Computed values

At the DFT (LDA) level, cubic MgTiIrTl in #216 shows an elastic constant C44 of 53.37 GPa and a Poisson's ratio (Hill average) of 0.442.
At the DFT-PBEsol level, L21 NbCo2Al (+1.6% equibiaxial strain in (001)) shows a volume of 13.0 Å³/atom.
According to rSCAN, cubic Fe3PdC in #221 has a density of states within about 0.2 eV of the Fermi level of 0.667 states/eV per atom, a spin polarisation near the Fermi level of -66.74 % and a largest spin moment on one atom of 2.856 μB.
At the DFT-r2SCAN level, cubic AlN in #225 (-1.6% uniaxial deformation along [111]) shows an energy relative to the unstrained cell of 4.984 meV/atom and a uniaxial stress, positive in tension of -11.82 GPa.
At the DFT-r2SCAN level, AgTaO3 in C2/m (+1.6% biaxial strain in the (010) plane, other dimensions held) shows a lowest optical phonon at the zone centre (negative if imaginary) of 38.91 cm⁻¹, a mean electronic relative permittivity of 4.627 and a long-wavelength refractive index (mean over directions) of 2.151.
At the PBE0-1/3 level, Hg2SnGeP4 in I-4 shows a calculated smallest direct gap of 1.831 eV.
At the HSEsol level, cubic Ti3Si in #221 (remark: doubtful) shows a mean Fermi velocity of 2.909 10⁵ m/s.
At the DFT-PBEsol level, monoclinic PbSnS3 in #12 shows a lowest optical phonon at the zone centre (negative if imaginary) of -46.54 cm⁻¹.
According to DFT-PBEsol, BaMg3O4 in Pm-3m has an elastic Debye temperature of 531.2 K.
At the r2SCAN+SOC level, Ti4SnPN2 in P-6m2 shows an energy of formation of -1.37 eV/atom.
At the HISS level, cubic perovskite KZnF3 (external pressure of 20 GPa) shows a calculated band gap of 8.05 eV.
At the DFT-HSE06 level, tetragonal CaMg2Cu2 in #139 shows a lowest optical phonon at the zone centre (negative if imaginary) of 106.1 cm⁻¹.
At the M06 level, hexagonal CdS (+3% equibiaxial strain in (0001)) shows a calculated band gap of 2.50 eV. Experimentally, unstrained CdS (greenockite, P63mc) has a band gap of 2.4 eV.
At the DFT (LDA) level, rhombohedral HfRu2Al in #166 (remark: doubtful: it includes the strain energy of another functional's geometry) shows an energy of formation of -0.74 eV/atom.
According to HSEsol, orthorhombic ordered In0.2Ga0.8N in #44 has a calculated smallest direct gap of 2.116 eV. As measured, In0.2Ga0.8N (alloy, P63mc) has a band gap of 2.58 eV (film, 51 nm, band-edge photoluminescence peak).
According to DFT-r2SCAN, monoclinic Cu10AgAu in #12 has an energy of formation of 0.02 eV/atom.
At the DFT-r2SCAN level, SnSiGe2 in C2/m shows a lowest optical phonon at the zone centre (negative if imaginary) of 52.17 cm⁻¹.
According to DFT-PBEsol, rhombohedral ordered In0.5Al0.5N in #166 (+2.4% equibiaxial strain in (0001)) has an energy relative to the unstrained cell of 17.40 meV/atom and a mean in-plane stress, positive in tension of 11.02 GPa.
At the r2SCAN+SOC level, orthorhombic Ca4SeSF4 in #65 shows a hole mass (harmonic mean over directions) of 0.854 m_e.
At the SCAN level, tetragonal LaTaNbPt2 in #119 (remark: doubtful: it includes the strain energy of another functional's geometry) shows an energy of formation of -0.69 eV/atom.
According to RS-DDH, orthorhombic CsAlH2 in #63 has a calculated smallest direct gap of 1.749 eV.
At the rev-vdW-DF2 level, orthorhombic TaIrAl in #74 (remark: doubtful: it includes the strain energy of another functional's geometry) shows an energy of formation of -0.58 eV/atom.
According to DFT-r2SCAN, monoclinic ordered Si0.5Ge0.375Sn0.125 in #8 has an energy of formation of 0.17 eV/atom.
At the DFT-r2SCAN level, tetragonal Ga2CS in #122 (-3.6% equibiaxial strain in (100)) shows a lowest optical phonon at the zone centre (negative if imaginary) of 116.8 cm⁻¹, a mean electronic relative permittivity of 7.211 and a long-wavelength refractive index (mean over directions) of 2.685.
At the DFT-r2SCAN level, orthorhombic AgAu2PSe4 in #23 (external pressure of 1.5 GPa) shows a lowest optical phonon at the zone centre (negative if imaginary) of -46.38 cm⁻¹.
According to SevenNet-l3i5 (machine-learned potential), tetragonal LaTiPt2Zn in #119 has a shear modulus (Hill average) of 17.22 GPa, a Young's modulus (Hill average) of 49.05 GPa, an elastic constant C11 of 117.5 GPa, an elastic constant C12 of 98.33 GPa, an elastic constant C13 of 98.76 GPa and an elastic constant C33 of 157.3 GPa.
According to DFT-PBEsol, tetragonal BaCu2Sb2 in #129 has a density of states within about 0.2 eV of the Fermi level of 0.351 states/eV per atom.
At the DFT (LDA) level, monoclinic ordered MgSnP1.5As0.5 in #5 (+2.25% equibiaxial strain in (001)) shows a volume of 25.8 Å³/atom.
According to DFT-HSE06, tetragonal SrIr2In2 in #139 has a density of states within about 0.2 eV of the Fermi level of 0.354 states/eV per atom, a shear modulus (Hill average) of 37.45 GPa, a Young's modulus (Hill average) of 100.7 GPa, an elastic constant C11 of 160.5 GPa, an elastic constant C12 of 55.74 GPa and an elastic constant C13 of 92.07 GPa.
According to DFT-PBEsol, monoclinic Sr2N2F in #15 has a lowest optical phonon at the zone centre (negative if imaginary) of 102.9 cm⁻¹.
At the DFT-PBEsol level, orthorhombic ordered Mg0.5Zn0.5O in #59 (external pressure of 12 GPa) shows a volume of 9.0 Å³/atom.
According to DFT-HSE06, SnZnSeTe in Pm has a mean electron mass of 0.17 m_e.